DFT results

crystal  space group  system  method  remark  result  measured
In4P2NSb  Pmm2  -  r2SCAN  -  density of states N(E) averaged over approximately EF ± 0.4 eV 0.118 states/eV per atom  -
TaNb₂CN₂  C2  P_C defect, 1 in every 4, with +2.4% equibiaxial strain parallel to (100) in the ordered crystal's frame  LDA  -  substitutional energy 0.24 eV  -
Mg₂ZnO₃ (010) surface  Immm  thickness t = 8.6 Å  HSE06  -  E_vac − E_CBM 2.01 eV  -
PbSn2SSe2  P-3m1  -  PBE  without LO-TO splitting  ω_max(Γ) 194 1/cm  -
α-AuTi₃ (111) surface  -  thickness t = 7.0 Å  r2SCAN  -  E_vac − EF 4.37 eV  -
TiCrN₂ (110) surface  P4/mmm  thickness t = 6.3 Å  r2SCAN  -  net magnetization 0.75 μ_B/atom  -
MnNi4  I4/mmm  -  PET-OMat-S (machine-learned potential)  -  isotropic shear modulus μ (Hill approximation) 93.77 GPa; Young's modulus (Voigt–Reuss–Hill average) 222.1 GPa; C11 254.2 GPa; C12 -16.09 GPa; C13 93.03 GPa; C33 228.2 GPa  MnNi4 (alloy, Fm-3m): Young's modulus 191 GPa (nanoindentation)
ordered Mg₀.₅Zn₀.₅S₀.₅Se₀.₅  P3m1  neutral V_S defect, supercell of 36 atoms  PBE  -  average outward breathing displacement of the defect's nearest neighbours -0.005 Å; largest displacement of a host atom 0.747 Å  -
ordered CdS₀.₄Se₀.₂Te₀.₄  Cm  -  LAK  -  calculated largest gap near EF 0.630 eV; calculated ε(lowest unoccupied) − ε(highest occupied) 0.630 eV  -
GaAlNAs  Pmm2  C substituting for N, 25% C  r²SCAN+D4  -  density of states N(E) averaged over approximately EF ± 0.4 eV 0.164 states/eV per atom  -
fluorite-type LuH2  Fm-3m  (110) surface, 8.8 Å film  PBE  -  calculated E_gap 0.00 eV  bulk LuH2 (Fm-3m): band gap 0 eV (a metal, no gap)
alpha-silicon nitride  -  neutral V_N defect (site 4 of 4), supercell of 28 atoms  PBE  -  calculated largest gap near EF 2.711 eV; calculated ε(lowest unoccupied) − ε(highest occupied) 0.000 eV  undoped Si3N4 (P31c): optical gap 5.6 eV (powder, diffuse reflectance edge)
Pt2Co2Ga3Al3  Pm  -  LDA  -  density of states N(E) averaged over approximately EF ± 0.4 eV 0.454 states/eV per atom  -
LiAgTa₂O₆  R32  -  PBEsol  -  calculated E_gap 1.91 eV  -
HfSi₃O₈  C2  neutral V_O defect (site 2 of 4), 24-atom simulation cell, with respect to the elemental phases  PBEsol  -  defect formation energy 5.46 eV  -
ordered Mg₀.₃₇₅Cd₀.₁₂₅Zn₀.₅Se  P3m1  -  PET-MAD-S 1.6 (machine-learned potential)  -  C44 17.45 GPa; highest Γ-point phonon frequency of the simulation cell 319.2 1/cm; excess enthalpy over a mechanical mixture of P3m1 CdZnSe₂ and P3m1 MgZnSe₂ -0.045 meV/atom  -
CdTe (cadmium telluride)  -  (110) surface plane, thickness t = 9.3 Å  PBEsol  -  nearest-neighbor distance averaged over all atoms 2.758 Å; slab thickness between the outermost nuclei 7.357 Å; shortest interatomic distance 2.752 Å  -
Ni2In-type Zr₂Al  -  neutral Al_Zr defect (14-fold site), Zr-rich limit, 36-atom supercell  PET-OMat-S (machine-learned potential)  -  defect formation energy 0.72 eV  -
Ga2Te3  R-3m  -  RPBE  -  density of states N(E) averaged over approximately EF ± 0.2 eV 0.309 states/eV per atom  -
GdYPt₂Bi₂  R3m  Lu_Y defect, 1 in every 4 substituted  PBEsol  -  substitutional energy 0.25 eV  -
Ni2PAs  C2/m  neutral As vacancy, 32-atom cell, from the pure elements  PET-OMat-S (machine-learned potential)  -  defect formation energy 0.80 eV  -
Bi2InSbTe3Se3  Cm  sheet, 1 layer  HSE06@PBE  -  calculated E_gap 1.21 eV  -
BiAlS₃  P3m1  -  HSEsol  -  calculated E_gap 2.15 eV  -
Fe2SSe  P4mm  sheet, 3 layers  rev-vdW-DF2  doubtful  E_vac − EF 5.00 eV  -